We ran DFT (LDA) on trigonal Te in P3121 (+1% biaxial strain in the (0001) plane) and found that its volume per atom is 31.4 Å³ per atom. In experiments on unstrained Te (P3121), the volume is 33.94 Å³/atom (diffraction).

We ran non-SCC DFTB (tight binding) on high quartz (SiO<sub>2</sub>) (biaxially strained by +3% in the (11-20) plane, cell otherwise fixed) and found that its ΔE vs. the undeformed cell is 23.97 meV atom⁻¹ and its mean in-plane stress σ<sub>∥</sub> (positive = tensile) is 9.341 GPa.

When Bi<sub>2</sub>S<sub>3</sub> in R-3m is calculated with PET-OMat-S+D3(BJ) (machine-learned potential), the enthalpy of formation is -0.47 eV/atom. As measured, Bi2S3 (Pnma) has a formation enthalpy of -143.1 kJ/mol, or -0.2966 eV/atom (298 K, tabulated standard enthalpy of formation).

When TiTaAlC in P-3m1 (17% unlike-species pairs, P-3m1 ordering) is calculated with RPBE, the theoretical band gap E<sub>g</sub> is 0.00 eV.

We ran r2SCAN+D3(BJ) on AuI in P42/ncm (remark: doubtful) and found that its lattice parameter c is 14.00 Å and its average distance from each atom to its closest neighbor is 2.622 Å. Experimentally, it has a = 4.35, c = 13.73 Å (diffraction).

We ran DFT-PBEsol on Si<sub>4</sub>CGe<sub>3</sub> in Amm2 (uniaxially strained by -1% along [010]) and found that its longest C–neighbour distance in the first coordination sphere is 2.122 Å and its mean transverse strain ε<sub>trans</sub> is 0.259 %.

We ran SevenNet-l3i5 (machine-learned potential) on InGaSTe in Fmmm (under 1 GPa pressure) and found that its volume per atom is 26.9 Å³ per atom.

We ran DFT-PBEsol on BaHfCr<sub>2</sub>O<sub>7</sub> in Imma and found that its enthalpy of formation is -2.45 eV/atom.

When SnSi3 in P-4m2 is calculated with GW (G₀W₀@LDA), the theoretical band gap E<sub>g</sub> is 0.71 eV.

We ran MACE-MPA-0+D3(BJ) (machine-learned potential) on MgCdZn2Te4 in Pm (remark: without LO-TO splitting) and found that its highest optical phonon frequency at Γ is 258 cm^-1.

When spinel Lu<sub>2</sub>CdS<sub>4</sub> ((001) plane strained biaxially by -1.6%) is calculated with MACE-MPA-0 (machine-learned potential), the volume per atom is 24.4 Å³ per atom. Experimentally, unstrained Lu2CdS4 (Fd-3m) has a volume of 23.41 Å³/atom (diffraction).

When CdMg3S2Se2 in P3m1 is calculated with DFT-PBEsol, the harmonic average of the effective mass of holes over crystal directions is 0.545 m_0.

When Pd<sub>2</sub>Ni<sub>2</sub>SiGe<sub>3</sub> in Pm ((001) plane strained biaxially by -3%) is calculated with DFT-PBEsol, the volume per atom is 13.9 Å³ per atom.

When Ta<sub>3</sub>Ti<sub>2</sub>WN<sub>6</sub> in P3 (biaxially strained by +2.4% in the (0001) plane, cell otherwise fixed) is calculated with CHGNet 0.3.0 (machine-learned potential), the ΔE vs. the undeformed cell is 15.01 meV atom⁻¹ and the mean in-plane stress σ<sub>∥</sub> (positive = tensile) is 8.283 GPa.

We ran PET-OMat-S (machine-learned potential) on Ti<sub>2</sub>RhGa in Pmmm and found that its bulk elastic modulus is 142 GPa.

We ran DFT-r2SCAN on WMo2Si6 in C222 (-2.4% uniaxial strain along [001], other dimensions held) and found that its average distance from each atom to its closest neighbor is 2.510 Å, its d<sub>min</sub>(Si–first shell) is 2.499 Å and its longest Si–neighbour distance in the first coordination sphere is 2.681 Å.